Computed values

rhombohedral Cd$_{10}$Ga$_3$O$_{16}$ in R$\bar{3}$m, no. 166; r2SCAN meta-GGA (remark: the magnetic order is undecided); largest site-resolved magnetic moment 0.22 μB; saturation magnetization 0.09 T; absolute DOS spin polarization at E$_F$ 98 %; E(lowest non-FM order) − E(FM) 1 meV per magnetic atom
rhombohedral Bi$_2$Ge$_3$Te$_6$ in R$\bar{3}$m, no. 166; r2SCAN+D4; volume 30 Å3/atom; vs expt.: Bi2Ge3Te6 (R3m): volume = 28.37 Å³/atom (diffraction)